Experimentally, GaSe (layered) has a band gap of 2.05 eV. Within r2SCANh, tetragonal gallium monoselenide (GaSe) [I4/mcm] is found to have a computed energy band gap of 0.68 eV.
rhombohedral Ge$_{3}$Te$_{4}$ [R$\bar{3}$m] was studied in optB86b-vdW, where its computed energy band gap equals 0.00 eV.
Within HSE06, rhombohedral B$_{9}$C$_{2}$N$_{9}$ [R3m] is found to have a computed energy band gap of 5.04 eV.
triclinic KNa$_{3}$Ta$_{4}$Si$_{8}$O$_{28}$ [P1] was studied in HSE06, where its computed energy band gap equals 6.00 eV.
Within r2SCAN+rVV10, rhombohedral RhSn$_{3}$F$_{3}$ (rhodium tin fluoride) [R$\bar{3}$c] is found to have a computed energy band gap of 0.47 eV.
orthorhombic MgBe$_{7}$Te$_{8}$ (magnesium beryllium telluride) [Cmc2$_{1}$] was studied in HSE06, where its computed energy band gap equals 2.98 eV.
Within HSE06, tetragonal LaTh$_{2}$CuAs$_{4}$ (lanthanum thorium copper arsenide) [I$\bar{4}$2d] is found to have a computed energy band gap of 0.59 eV.
monoclinic MgSi$_{16}$O$_{32}$ [P2/m] was studied in HSE06, where its computed energy band gap equals 3.25 eV.
In experiments on CaO (Fm-3m), the band gap is 7.0 eV. Within HSE06, hexagonal burnt lime (CaO) [P6$_{3}$/mmc] is found to have a computed energy band gap of 4.57 eV.
rhombohedral KMgBr$_{3}$ (potassium magnesium bromide) [R$\bar{3}$] was studied in r2SCAN+rVV10, where its computed energy band gap equals 5.01 eV.
CdZnP4 [Pc] was studied in r2SCAN, where its computed energy band gap equals 1.64 eV.
In the lab, ZnGa2GeN4 (alloy, P63mc) shows a band gap of 3.02 eV. Within an optimally tuned hybrid with spin-orbit coupling, orthorhombic ZnGa$_{2}$GeN$_{4}$ [Pmn2$_{1}$] is found to have a computed energy band gap of 3.50 eV.
tetragonal beryllium diphosphide (BeP$_{2}$) [I4$_{1}$/amd] was studied in r2SCAN+rVV10, where its computed energy band gap equals 0.00 eV.
Within HSE06, rhombohedral Cs$_{6}$Si$_{43}$H$_{6}$ [R32] is found to have a computed energy band gap of 0.64 eV.
BiCd2BF4 [I-4] was studied in DD-RSH-CAM with spin-orbit coupling, where its computed energy band gap equals 2.03 eV.
Experiment gives K2SiF6 (Fm-3m) an optical gap of 9.6 eV (powder, 7.3 K, exciton peak in synchrotron VUV luminescence excitation spectrum). cubic KSF [Fm$\bar{3}$m] was studied in HSE06, where its computed energy band gap equals 9.93 eV.
As measured, Cs2TeBr6 (Fm-3m) has an optical gap of 1.9 eV (powder, absorption edge). Within HSE06, vacancy-ordered double perovskite cesium hexabromotellurate(IV) is found to have a computed energy band gap of 2.51 eV.
Within DD-RSH-CAM with spin-orbit coupling, monoclinic K$_{3}$TeSeSCl [Pm] is found to have a computed energy band gap of 2.86 eV.
Within HSE06, monoclinic NbTeCl$_{3}$OF$_{4}$ [Cm] is found to have a computed energy band gap of 4.93 eV.
Within HSE06, cubic Cs$_{2}$HgPdF$_{6}$ (cesium mercury palladium fluoride) [Fm$\bar{3}$m] is found to have a computed energy band gap of 2.45 eV.
Within an optimally tuned hybrid with spin-orbit coupling, tetragonal Zn$_{2}$AsI [I$\bar{4}$2d] is found to have a computed energy band gap of 2.49 eV.
Within r2SCAN, orthorhombic BiScS$_{3}$ (bismuth scandium sulfide) [Pnma] is found to have a computed energy band gap of 1.79 eV.
Within G0W0 with spin-orbit coupling, tetragonal ZnBeSe$_{2}$ (zinc beryllium selenide) [I$\bar{4}$2d] is found to have a computed energy band gap of 4.02 eV.
half-Heusler HfCoSb was studied in HSE06, where its computed energy band gap equals 1.48 eV.